Calculated properties

1. thortveitite-type As₂Ca₂O₇: r²SCAN net magnetic moment μ 0.00 μB/atom
2. F₃OPa (R3m): HSE calculated bandgap energy 5.27 eV
3. Ti3Bi (P4/mmm): r2SCAN+rVV10 mass per unit volume 7.82 g/cm3, E_compound − E_competing phases 51 meV atom⁻¹, atomization energy per atom 4.48 eV/atom, density of states at the Fermi energy 0.84 per eV per atom
4. C₇Fe₄Si₂Ta₇ (I4/mmm): r²SCAN E_f -0.51 eV/atom
5. NaSbO3 (Pnma): r²SCAN mass per unit volume 5.09 g/cm3, E_compound − E_competing phases 163 meV atom⁻¹, atomization energy per atom 4.05 eV/atom; vs expt.: NaSbO3 (brizziite, R-3): density 4.82 g/cm³ (specific gravity)
6. As₃Co₂Mn₃Ni (Amm2): r²SCAN E_f -0.32 eV/atom
7. FeLiMn₂O₄ (Pmn2₁): HSE volume 12.1 Å3/atom
8. AuF₈Sb (P-1): r2SCAN+D4 mass per unit volume 5.22 g/cm3
9. HgO₄Re (R-3m): r2SCAN+rVV10 net magnetic moment μ 0.00 μB/atom
10. AsZr (Pnma): GGA-PBE net magnetic moment μ 0.00 μB/atom
11. CuNaNb₂S₄ (P-6m2): HSE calculated bandgap energy 0.00 eV
12. La6Si3Te14 (P3): HSE calculated bandgap energy 1.35 eV
13. CaBe2Ge2-type Ni₂P₂Th: r²SCAN rigidity modulus 73 GPa, Young's modulus E 191 GPa
14. Au₂HgS₂ (I-42d): r2SCAN+rVV10 volume 26.1 Å3/atom
15. Cr2OCl2 (Fddd): r2SCAN+U mass per unit volume 3.36 g/cm3, E_compound − E_competing phases 51 meV atom⁻¹
16. Cl₂Co₂O (P-3m1): r2SCAN+rVV10 volume 15.3 Å3/atom
17. Br₃PbTl (R-3): r2SCAN+rVV10 mass per unit volume 5.74 g/cm3, atomization energy per atom 2.95 eV/atom
18. GdPPd (P6₃/mmc): r²SCAN calculated bandgap energy 0.00 eV
19. MgGaAlS4 (P4122): HSEsol volume 18.3 Å3/atom
20. Ac2O3 (P-3m1): r²SCAN mass per unit volume 9.09 g/cm3, E_compound − E_competing phases -464 meV atom⁻¹, atomization energy per atom 6.71 eV/atom; vs expt.: density 9.19 g/cm³ (printed as specific gravity)
21. As₃CsMn₃Na₂ (P4/nmm): r²SCAN mass per unit volume 4.25 g/cm3, E_compound − E_competing phases 31 meV atom⁻¹, atomization energy per atom 2.99 eV/atom, density of states at the Fermi energy 0.15 per eV per atom
22. K2NaMoF6 (Fm-3m), bands: r2scan: r²SCAN frontier d-electron bandwidth W 0.16 eV, magnitude of the largest tight-binding hopping matrix element of the frontier d bands 0.019 eV, variation in orbital energy among the frontier d orbitals 0.00 eV
23. Co₄MgY (F-43m): r²SCAN mass per unit volume 6.70 g/cm3, E_compound − E_competing phases 24 meV atom⁻¹, atomization energy per atom 4.19 eV/atom, density of states at the Fermi energy 1.08 per eV per atom
24. AgI₃Tl₂ (R-3): GGA-PBE mass per unit volume 6.63 g/cm3, E_compound − E_competing phases 26 meV atom⁻¹, atomization energy per atom 2.27 eV/atom
25. BaBiO₆SrTa (F-43m): HSE calculated bandgap energy 3.53 eV
26. tetragonal LiMnO₂ (I4₁/amd): r2SCAN+U net magnetic moment μ 0.00 μB/atom
27. RuOsB2 (Imm2): r²SCAN mass per unit volume 12.73 g/cm3, atomization energy per atom 6.99 eV/atom, density of states at the Fermi energy 0.272 per eV per atom
28. KFeO2 (Fd-3m): r2SCAN+U volume 18.9 Å3/atom; vs expt.: KFeO2 (Pbca): volume 15.55 Å³/atom (diffraction)
29. FeO₇P₂ (C2): r2SCAN+U net magnetic moment μ 0.40 μB/atom
30. LiPtZnZr (F-43m): r²SCAN E_f -0.67 eV/atom
31. Lu2HfO5 (C2/c): r²SCAN mass per unit volume 9.32 g/cm3, E_compound − E_competing phases 58 meV atom⁻¹, atomization energy per atom 7.45 eV/atom
32. Ba2OCl2 (Ibam): HSE calculated direct gap Eg^dir 4.69 eV